DFT results

With r²SCAN, we obtain for Ba₂TiPbO₆ (No. 38) a V/N of 14.6 Å^3/atom.
Calculations on Bi2Te3 (R-3m) with PBEsol+D3(BJ) yield a V/N of 31.7 Å^3/atom. Experimentally, it has a volume of 33.95 Å³/atom (diffraction).